* CuAgC4N6 in Amm2, biaxial ε∥ = -1%, (001) plane: hybrid DFT (HSE06) calculated band gap 3.75 eV
* HoCo3Cu2 in P6/mmm: BLYP+U N(E) within ~0.2 eV of EF 0.863 states/eV per atom, degree of spin polarisation around EF -47.01 %, largest local spin magnetic moment μ_spin 3.859 μ_B
* Ta5Mo2 in R-3m: DFT (r2SCAN) N(E) within ~0.2 eV of EF 0.936 states/eV per atom
* C14H8ClNO2 in P212121, at 4.5 GPa: rVV10 softest optical mode frequency at q = 0 (negative if unstable) 34.55 cm⁻¹
* Ta2W3Co4 in P-3m1: PET-OMat-S (machine-learned potential) V/N 14.4 Å3/atom
* Hf2Zr3N4 in P-3m1, +1.5% biaxial strain in the (0001) plane: r2SCAN-L V/N 13.5 Å3/atom
* ScAl4N5 in Imm2: DFT-PBEsol Debye characteristic temperature from elastic data 769.6 K
* RuAgF6 in R-3, -2.4% uniaxial deformation along [0001]: hybrid DFT (HSE06) largest local spin magnetic moment μ_spin 2.269 μ_B, applied uniaxial stress (σ > 0 for tension) -0.155 GPa
* CoGaB2O6 in R-3, FM ordering: SOGGA11 largest local spin magnetic moment μ_spin 3.002 μ_B
* NaLi2LuP2 in P-3m1: MACE-MPA-0 (machine-learned potential) V/N 17.5 Å3/atom
* K2HgGeSe4 in I-42m: HSE12 (remark: doubtful) mh* (harmonic average over directions) 1.091 m0
* GeSc2Te4 in R3m: DFT (r2SCAN) (remark: doubtful: it includes the strain energy of another functional's geometry) formation enthalpy -0.99 eV per atom
* V6ReMn in Cmmm: r2SCAN+rVV10 N(E) within ~0.2 eV of EF 0.794 states/eV per atom
* MnNiPt6 in I4/mmm: v2-sregTM N(E) within ~0.2 eV of EF 1.031 states/eV per atom, degree of spin polarisation around EF 19.71 %, largest local spin magnetic moment μ_spin 3.617 μ_B
* Li2ZnSi in F-43m: PET-OMAD-S (machine-learned potential) formation enthalpy -0.29 eV per atom
* TiIrO4 in Cmmm: DFT-PBEsol N(E) within ~0.4 eV of EF 0.374 states/eV per atom, total-energy difference E − E(ordered I41md) -5.512 meV per atom
* TaNb2MoW12 in Fmmm, at 16 GPa: DFT (r2SCAN) longest Ta bond length in the first coordination shell 2.719 Å, relative change in volume ΔV/V0 -4.886 %
* Hf4MnFe3 in P4/mmm, at 2 GPa: DFT (r2SCAN) net spin moment 0.05 μB per atom
* Sn2PtS6, sheet: MS0 formation enthalpy -0.43 eV per atom
* CuAu-ordered CuInS2: WC (remark: without LO-TO splitting) highest phonon wavenumber at q = 0 (without LO–TO splitting) 304 cm⁻¹ [experiment: CuInS2 (I-42d): highest zone-centre phonon 328 cm⁻¹ (infrared spectroscopy)]
* Cu2InMnSe4 in I-42m: AM05 (remark: doubtful: it includes the strain energy of another functional's geometry) formation enthalpy -0.32 eV per atom
* AgAlO2 in Pna21, +0.5% uniaxial strain along [010]: hybrid DFT (HSE06) lowest photon energy hν with α ≥ 10 μm⁻¹ 4.999 eV, reflectance at 589 nm 9.355 %, real refractive index (589 nm) 1.881, imaginary part of the refractive index at 589 nm 0.000, real refractive index (193 nm) 2.103, imaginary part of the refractive index at 193 nm 0.483
* Gd6Cu2ZnAg3 in I4mm: DFT-PBEsol N(E) within ~0.4 eV of EF 1.462 states/eV per atom, degree of spin polarisation around EF -32.87 %, Hill-averaged shear modulus GH 26.36 GPa, Hill-averaged Young's modulus 70.04 GPa, elastic modulus C11 109.6 GPa, elastic modulus C12 35.85 GPa
* LaRu2Si in Cmcm, at 8 GPa: DFT (r2SCAN) V/N 18.1 Å3/atom